First-principles data

[r2SCAN+rVV10] Ca3In3S3I2Cl (space group #8): crystal density = 3.860 g/cm3, average nearest-neighbor distance = 2.866 angstrom, cell parameter a = 7.072 angstrom, cell length b = 12.24 angstrom, length of lattice vector c = 8.780 angstrom, angle β between the conventional lattice vectors a and c = 105.7 deg
[r2SCAN+D3(BJ)] AgCuGa2O4 (space group #187), at 4.5 GPa: calculated band gap = 0.72 eV
[LDA] tetradymite-type Bi2Te2Se (space group R-3m), +1.5% uniaxial strain along [1-100] (remark: without LO-TO splitting): highest optical phonon frequency at Γ = 150 cm⁻¹; vs measured: unstrained Bi2Te2Se (R-3m): highest zone-centre phonon 154.7 cm⁻¹ (4 K, Raman scattering)
[PBEsol+DMFT] molybdenum digermanide (space group #180): largest long-lived d-shell local moment in the paramagnetic state = 0.069 Bohr magnetons, max. instantaneous d moment = 1.727 Bohr magnetons, QP mass enhancement = 1.075
[r2SCAN+D3(BJ)] Y3Pt2Ga (space group P4/mmm): density of states N(E) averaged over approximately E_F ± 0.2 eV = 0.537 states/eV per atom
[MGGAC] ordered Cd0.5Mg0.5S0.25Te0.25Se0.5 (space group #38): CBM effective mass = 0.23 m0
[MS2] ordered Ga0.6Al0.4P0.6As0.4 (space group #44), on the lattice of In3Al2P3As2: calculated smallest direct gap = 1.123 eV
[r2SCAN] Ga3PNSb (space group #8): density of states N(E) averaged over approximately E_F ± 0.4 eV = 0.128 states/eV per atom, highest phonon frequency at q = 0 for the cell used in the calculation = 559.3 cm⁻¹
[MACE-MPA-0 (machine-learned potential)] Al4NP3 (space group #38): Voigt–Reuss–Hill shear modulus = 44.26 GPa, E_Hill = 115.4 GPa, VRH Poisson's ratio = 0.304, Vickers hardness (empirical model) = 6.683 GPa, polycrystalline longitudinal sound velocity = 7.916 km s⁻¹, transverse wave speed c_T in a polycrystalline solid = 4.202 km s⁻¹
[GW (G0W0@r2SCAN)] ordered BaSe0.25Te0.75 (space group #65), on the lattice of Pb4SeTe3: calculated band gap = 1.81 eV
[HSE06] CMn2 (space group #164): net magnetization = 1.99 μB per atom
[optB88-vdW] Ag10PtAu (space group Fmmm), +3% biaxial strain in the (100) plane: mean atomic volume = 18.4 Å³/atom
[HSE06] Ta4C3O (space group Pm-3m): calculated band gap = 0.00 eV
[HSE06] HfAl2Si (space group #139): minimum optical phonon frequency ω_min at the Γ point (imaginary modes negative) = 132.6 cm⁻¹
[PBEsol] Fe3Ga2Al (space group #123): mean atomic volume = 11.6 Å³/atom
[SCAN] ordered Mg0.8Zn0.2O (space group #87): CBM effective mass = 0.35 m0
[HSE06] ordered AgIn0.5Ga0.5Se0.5Te1.5 (space group #1): calculated band gap = 1.09 eV
[HSE06] Ti6Ga2O (space group #164) (remark: without LO-TO splitting): highest optical phonon frequency at Γ = 482 cm⁻¹
[TM] La3ZnCdSn2 (space group #44): formation energy per atom = -0.65 eV atom⁻¹
[DD-RSH-CAM] KGaPH (space group #156): calculated band gap = 3.10 eV
[r2SCAN+D4] LiTlS (space group P3m1), +1.12% shear strain between [0001] and [1-100] (remark: without LO-TO splitting): highest optical phonon frequency at Γ = 381 cm⁻¹
[r2SCAN] ordered Cd0.2Zn0.8S0.2Se0.8 (space group #119): minimum optical phonon frequency ω_min at the Γ point (imaginary modes negative) = 41.25 cm⁻¹, ε_∞ (isotropic average) = 6.278, long-wavelength refractive index n_∞ averaged over polarisation directions = 2.506
[r2SCAN] Ti4RuPd (space group #123), -3% biaxial strain in the (001) plane: mean atomic volume = 15.2 Å³/atom
[PET-MAD-S 1.6 (machine-learned potential)] Cu2SnSTeSe (space group #4): formation energy per atom = -0.29 eV atom⁻¹
[HSE06] epsilon-elemental iron (remark: without LO-TO splitting): highest optical phonon frequency at Γ = 343 cm⁻¹
[r2SCAN] Pt3Al (space group Pm-3m), -1.5% uniaxial strain along [111] (remark: without LO-TO splitting): highest optical phonon frequency at Γ = 223 cm⁻¹
[PET-OMAD-S+D3(BJ) (machine-learned potential)] YSc2InN4 (space group P4mm): mean atomic volume = 12.1 Å³/atom
[r2SCAN] Ti4ZnInP2 (space group #187): minimum optical phonon frequency ω_min at the Γ point (imaginary modes negative) = 74.74 cm⁻¹
[r2SCAN] ZrTaSi (space group #139): density of states N(E) averaged over approximately E_F ± 0.4 eV = 0.471 states/eV per atom, highest phonon frequency at q = 0 for the cell used in the calculation = 355.1 cm⁻¹
[MN12-SX] Ba2LaTaO6 (space group #12), -3% biaxial strain in the (001) plane, other dimensions held: calculated band gap = 5.24 eV
[LDA] ordered GeSe0.5Te0.5 (space group #160) (remark: without LO-TO splitting): highest optical phonon frequency at Γ = 207 cm⁻¹
[r2SCAN+D3(BJ)] TiAs2S6 (space group #146), +0.75% biaxial strain in the (0001) plane: minimum optical phonon frequency ω_min at the Γ point (imaginary modes negative) = 100.2 cm⁻¹